According to DFT (PBEsol), rock-salt zirconium monocarbide has a λ_ep of 0.172 and an electronic mean free path at T = 300 K of 22.20 nm. According to DFT (PBEsol), hcp osmium (+1.5% shear strain between [0001] and [1-100]) has a λ_ep of 0.413 and an electronic mean free path at T = 300 K of 8.617 nm. When unstrained Os (P63/mmc) is measured, the electron–phonon coupling constant is 0.39 (by McMillan's formula). According to DFT (PBEsol), CaF2-type PtGa₂ (-3% biaxial strain in the (110) plane, other dimensions held) has a λ_ep of 0.732 and an electronic mean free path at T = 300 K of 7.406 nm. At the r2SCAN meta-GGA level, fluorite-type lutetium dihydride (space group Fm-3m) shows a λ_ep of 0.333 and an electronic mean free path at T = 300 K of 10.07 nm. According to DFT (PBEsol), Zr₄CN₃ (space group Pm-3m) (on the lattice of Ti4CN3) has a λ_ep of 0.423 and an electronic mean free path at T = 300 K of 14.37 nm. At the r2SCAN meta-GGA level, B1 zirconium mononitride shows a λ_ep of 0.857 and an electronic mean free path at T = 300 K of 4.722 nm. Experiment gives it an electron–phonon coupling constant of 0.6266 (by McMillan's formula). According to DFT (PBEsol), B2 TaMo (1 + 1 superlattice) (remark: doubtful) has a λ_ep of 0.256. According to r2SCAN meta-GGA, Ta₂NbCN₂ (space group P-6m2) (remark: doubtful) has a λ_ep of 0.341. At the r2SCAN meta-GGA level, TaWNb₂ (space group Fm-3m) (on the lattice of TaWMo2) shows a λ_ep of 0.624 and an electronic mean free path at T = 300 K of 6.719 nm. At the r2SCAN meta-GGA level, fcc iridium shows a λ_ep of 0.429 and an electronic mean free path at T = 300 K of 8.497 nm. In experiments on Ir (Fm-3m), the electron–phonon coupling constant is 0.34 (by McMillan's formula, inverted McMillan formula from Tc and the Debye temperature). According to r2SCAN meta-GGA, fcc zirconium has a λ_ep of 1.315 and an electronic mean free path at T = 300 K of 1.927 nm. Measurements on Zr (P63/mmc) find an electron–phonon coupling constant of 0.41 (empirical value). According to DFT (PBEsol), fcc calcium (remark: doubtful) has a λ_ep of 0.131 and an electronic mean free path at T = 300 K of 16.63 nm. According to DFT (PBEsol), Mg₂Zn (space group Fm-3m) has a λ_ep of 0.294 and an electronic mean free path at T = 300 K of 18.56 nm. At the DFT (PBEsol) level, epsilon-ZrH2 (space group I4/mmm) (-3.6% uniaxial strain along [100], other dimensions held) shows a λ_ep of 0.210 and an electronic mean free path at T = 300 K of 14.49 nm. At the r2SCAN meta-GGA level, rock-salt ScP (space group Fm-3m) shows a λ_ep of 0.104 and an electronic mean free path at T = 300 K of 33.38 nm. According to r2SCAN meta-GGA, Mo (molybdenum) (space group Im-3m) (at 10 GPa) has a λ_ep of 0.408 and an electronic mean free path at T = 300 K of 14.20 nm. In the lab, Mo (bcc, Im-3m) at ambient pressure shows an electron–phonon coupling constant of 0.41.